Calculated properties

GaAlWO6 [P-421m, no. 113] by SevenNet-0 (machine-learned potential) -> volume 10.4 Å³/atom
AlPO4 [P21, no. 4] by PBE+D3(BJ) -> volume 14.7 Å³/atom [measured: AlPO4 (P3221): volume 12.88 Å³/atom (298 K, diffraction)]
NbS2Br2 [C2/m, no. 12] by PBE+D3(BJ) -> volume 23.9 Å³/atom
PbSiGe2 [P-4m2, no. 115] by AM05 -> volume 26.5 Å³/atom
Zn6Al3GaO12 [Pm, no. 6] by DFT-LDA -> volume 10.4 Å³/atom
Ba3PbS4O12 [Pm] by SevenNet-l3i5 (machine-learned potential) -> volume 16.8 Å³/atom
CdHgTe2 [P3m1, no. 156] by GGA-PBEsol -> volume 34.5 Å³/atom
Fe3Co [Pmma] by EAM (force field) -> volume 11.6 Å³/atom
NaAg2NbTe4 [Fmm2] by GGA-PBEsol -> volume 32.8 Å³/atom
FeB [Pnma] by MACE-MPA-0 (machine-learned potential) -> volume 7.8 Å³/atom [measured: volume 8.23 Å³/atom (300 K, diffraction)]
Nb8C7N [P-3m1] by GGA-PBE -> volume 11.2 Å³/atom
GeSiCSn [P3m1, no. 156] by GGA-PBEsol -> volume 18.3 Å³/atom
In2GaAlO6 [R3, no. 146] by SevenNet-l3i5 (machine-learned potential) -> volume 11.2 Å³/atom
AlSb by GGA-PBEsol -> volume 29.3 Å³/atom [measured: volume 28.86 Å³/atom (diffraction)]
CsVBr3 [P63/mmc] by GGA-PBEsol (remark: not the ground state) -> volume 30.7 Å³/atom [measured: volume 31.36 Å³/atom (diffraction)]
In4Ga3BAl2Sb10 [C2, no. 5] by GGA-PBEsol -> volume 29.7 Å³/atom